Task: estimate the HSE result for RbICl (I4/mmm).
Answer: calculated least direct gap 2.94 eV

Task: estimate the HSE result for BaIn$_{2}$Br$_{4}$ (Pmmn).
Answer: calculated least direct gap 2.27 eV

Q: What does HSE give for beta-CuGaO$_{2}$?
A: The calculated least direct gap is 1.75 eV.
In the lab, it shows a band gap of 1.47 eV (powder, diffuse reflectance absorption edge).

Q: What does HSE give for Cs2KBiF6 (Fm-3m)?
A: The calculated least direct gap is 6.51 eV.